Formula, Space group, Theory, Remark, Result, experimental value
AsCdCl₆Cs, #149, HSE06, -, calculated E_g^dir 4.56 eV; calculated E_g (with SOC) 4.39 eV; calculated smallest direct gap including spin–orbit coupling (SOC) 4.46 eV, -
NaTlZnF6, P-31c, HSE06, -, calculated E_g^dir 4.99 eV; calculated E_g (with SOC) 4.93 eV; calculated smallest direct gap including spin–orbit coupling (SOC) 4.98 eV, -
Ag₂SSeSr, #108, HSE06, -, calculated E_g^dir 1.83 eV; calculated E_g (with SOC) 1.77 eV, -
lithium magnesium gold oxide Li₃Mg₂AuO₆, #12, HSE06, -, calculated E_g^dir 3.77 eV; calculated E_g (with SOC) 3.62 eV; calculated smallest direct gap including spin–orbit coupling (SOC) 3.80 eV, -
O₂Pr₂Te, #139, GW (G0W0 from r2SCAN), 4f levels left out, calculated E_g^dir 3.67 eV; spectral weight of the quasiparticle peak at the VBM 0.79; Z factor at the conduction band edge 0.80; calculated E_g (with SOC) 2.95 eV; calculated smallest direct gap including spin–orbit coupling (SOC) 3.40 eV, "band gap = 2.6 eV (powder, diffuse reflectance)"
C₆H₄CuN₄O₂, #14, HSE06, -, calculated E_g^dir 3.24 eV, -
TlCo(SO4)2, C2/m, HSE06, -, calculated E_g^dir 2.31 eV; calculated E_g (with SOC) 2.29 eV, -
SrAg2PuCl8, P-1, HSE06, -, calculated E_g^dir 1.22 eV, -